First-principles data

crystal, symmetry, case, experimental value, functional, remark, result
PbCd5S2Se4, #8, +1.5% axial strain in the [010] direction, -, MACE-MPA-0 (machine-learned potential), -, cell volume per atom 30.5 A^3/atom
WTi3Se2Te6, P3m1, -, -, rev-vdW-DF2, -, cell volume per atom 25.5 A^3/atom
ZrNbCN, #160, (0001) in-plane biaxial strain of -1%, -, PBE, -, cell volume per atom 11.7 A^3/atom
LaOBiS2, -, "free-standing 2D crystal, ε_biax = -0.8% in plane", -, HSE06@PBE, -, theoretical smallest direct gap 1.294 eV
In2GaAlO4, #164, -, -, MACE-MPA-0 (machine-learned potential), -, cell volume per atom 13.0 A^3/atom
K2ZnVO4, #36, -, -, PBE+U, -, "theoretical lowest unoccupied minus highest occupied band energy on the Brillouin-zone sampling grid (can exceed the band gap, 0 if smaller than 0.1 eV) 1.37 eV"
LiNbS3, #161, -, -, revPBE, doubtful: it includes the strain energy of another functional's geometry, ΔH_f -0.93 eV/atom
HfN, P63/mmc, -1.5% biaxial strain in the (0001) plane, unstrained HfN (Fm-3m): volume 11.53 Å³/atom (diffraction), PET-MAD-S 1.6 (machine-learned potential), -, cell volume per atom 11.2 A^3/atom